{"compound": "LiMnS2", "space_group": "C2/m", "method": "MACE-MPA-0 (machine-learned potential)", "remark": "not the ground state; doubtful", "shear modulus (Hill average) [GPa]": 28.20, "Young's modulus (Hill average) [GPa]": 68.93, "highest zone-centre vibration of the computed cell [cm⁻¹]": 312.8, "Poisson's ratio (Hill average)": 0.222, "longitudinal speed of sound in a polycrystal [km/s]": 4.870, "transverse speed of sound in a polycrystal [km/s]": 2.911}
{"compound": "TaTi2PdSi4", "space_group": "Pmmm", "method": "PBEsol", "energy of formation [eV/atom]": -0.47}
{"compound": "HfZr3O8", "space_group": "Pmm2", "system": "uniaxial strain ∥ [001]: +2.4%, transverse dimensions constant", "method": "PET-OMAD-S+D3(BJ) (machine-learned potential)", "energy relative to the unstrained cell [meV/atom]": 6.023, "uniaxial stress, positive in tension [GPa]": 6.993}
{"compound": "LaScAl2O6", "space_group": "I-42m", "method": "revTPSS", "hole mass (harmonic mean over directions) [m_e]": 1.006}
{"compound": "YCo2Ge2", "space_group": "I4/mmm", "method": "PBE", "density of states within about 0.2 eV of the Fermi level [states/eV per atom]": 0.655}
{"compound": "Hg3S2Se", "space_group": "Cc", "method": "Stillinger-Weber (force field)", "shear modulus (Hill average) [GPa]": 22.23, "Young's modulus (Hill average) [GPa]": 59.61, "highest zone-centre vibration of the computed cell [cm⁻¹]": 344.4, "energy relative to the Imm2 order [meV/atom]": -0.020}
{"compound": "Ge2Sn3O10", "space_group": "Cmmm", "method": "PBE", "remark": "without LO-TO splitting", "top optical phonon [cm-1]": 743}
{"compound": "Si8C7Ge", "space_group": "Pm", "system": "(001) in-plane biaxial strain of -0.5%", "method": "PBE", "longest distance from Ge to its first shell of neighbours [Å]": 2.256, "strain normal to the (001) plane [%]": 0.148}
{"compound": "Mg5Se2Te3", "space_group": "I-4m2", "method": "LAK", "volume [Å³/atom]": 31.2}
{"compound": "WNbS3Te", "space_group": "P-6m2", "method": "PBE+D3(BJ)", "remark": "doubtful", "density of states within about 0.4 eV of the Fermi level [states/eV per atom]": 0.398}
{"compound": "ZrTi3O8", "space_group": "C222", "system": "+1.5% biaxial strain in the (010) plane", "method": "HSE06", "calculated smallest direct gap [eV]": 3.537}
{"compound": "Sn2SSe3", "space_group": "P3m1", "method": "PBE+D3(BJ)", "volume [Å³/atom]": 24.8}
{"compound": "In4PAs2Sb", "space_group": "Pmm2", "method": "MACE-MPA-0 (machine-learned potential)", "elastic Debye temperature [K]": 211.0}
{"compound": "Ru4HfTiSi4", "space_group": "P4/mmm", "method": "PBEsol", "volume [Å³/atom]": 15.0}
{"compound": "Y2GeSiO7", "space_group": "Cm", "system": "+3% uniaxial strain along [001], other dimensions held", "method": "r2SCAN", "mean electron mass [m_e]": 0.48}
{"compound": "GaBAsSb", "space_group": "Pmm2", "system": "+1.5% [100] uniaxial strain", "method": "PBE", "lattice constant a [Å]": 3.892, "lattice constant b [Å]": 3.883, "lattice constant c [Å]": 5.634, "density [g/cm³]": 5.406, "mean distance to the nearest neighbour [Å]": 2.320, "shortest distance from As to its first shell of neighbours [Å]": 2.253}
{"compound": "InGaAl2O6", "space_group": "P-3m1", "method": "PBE", "remark": "doubtful: it includes the strain energy of another functional's geometry", "energy of formation [eV/atom]": -2.28}
{"compound": "SnPtS2Se2", "space_group": "P3m1", "method": "PBE+D3(BJ)", "energy of formation [eV/atom]": -0.40}
{"compound": "WMoS4", "space_group": "C2/m", "system": "external pressure of 6 GPa", "method": "r2SCAN+rVV10", "remark": "doubtful", "mean electron mass [m_e]": 0.47}
{"compound": "Ba2Ag2CS", "space_group": "P-6m2", "method": "PET-MAD-S 1.6 (machine-learned potential)", "elastic constant C44 [GPa]": 13.79, "Poisson's ratio (Hill average)": 0.347, "longitudinal speed of sound in a polycrystal [km/s]": 2.923, "transverse speed of sound in a polycrystal [km/s]": 1.415, "elastic Debye temperature [K]": 163.8}
{"compound": "VH", "space_group": "Fm-3m", "system": "on the lattice of NiH", "method": "PBEsol", "mean distance to the nearest neighbour [Å]": 1.834, "mean distance from the V site to its 6 nearest neighbours [Å]": 1.834}
{"compound": "FeCo2NiB4", "space_group": "Pm", "system": "(010) in-plane biaxial strain of +2%", "method": "LDA", "volume [Å³/atom]": 7.6}
{"compound": "MgTiO3", "space_group": "C2/c", "method": "PBEsol", "energy of formation [eV/atom]": -2.99, "expt.": "MgTiO3 (trigonal, R-3): formation enthalpy = -1572.6 kJ/mol (298 K)"}
{"compound": "BaSrMg4Sb4", "space_group": "P-3m1", "method": "PBE", "remark": "without LO-TO splitting", "top optical phonon [cm-1]": 250}
{"compound": "LiZn", "space_group": "Fd-3m", "method": "r2SCAN", "density of states within about 0.2 eV of the Fermi level [states/eV per atom]": 0.291, "mean Fermi velocity [10⁵ m/s]": 10.67, "shear modulus (Hill average) [GPa]": 30.15, "Young's modulus (Hill average) [GPa]": 74.26, "elastic constant C11 [GPa]": 64.28, "elastic constant C12 [GPa]": 36.96}
{"compound": "CdMgTe2", "space_group": "P-6m2", "method": "rev-vdW-DF2", "density of states within about 0.2 eV of the Fermi level [states/eV per atom]": 0.640}
{"compound": "ZrCoNiSi2", "space_group": "I-4m2", "method": "PET-OMat-S (machine-learned potential)", "volume [Å³/atom]": 13.6}
{"compound": "BaHfSn2O7", "space_group": "Imma", "method": "r2SCAN", "calculated smallest direct gap [eV]": 2.877}
{"compound": "Cs5RbCl6", "space_group": "P-3m1", "method": "LDA", "calculated smallest direct gap [eV]": 4.624}
{"compound": "HfZr2TiO8", "space_group": "I-4", "method": "PBEsol", "lattice constant a [Å]": 5.010, "lattice constant c [Å]": 10.36, "density [g/cm³]": 6.855, "mean distance to the nearest neighbour [Å]": 1.973, "shortest distance from Hf to its first shell of neighbours [Å]": 2.033, "longest distance from Hf to its first shell of neighbours [Å]": 2.033}
{"compound": "Ni2GeSi", "space_group": "Pmn21", "system": "-2% uniaxial strain along [100]", "method": "r2SCAN", "density of states within about 0.2 eV of the Fermi level [states/eV per atom]": 0.272}
{"compound": "GaAl3O6", "space_group": "R-3", "method": "PBEsol+D3(BJ)", "calculated smallest direct gap [eV]": 4.941, "expt.": "GaAl3O6 (alloy, R-3c): band gap = 7.88 eV (film, XPS energy-loss onset)"}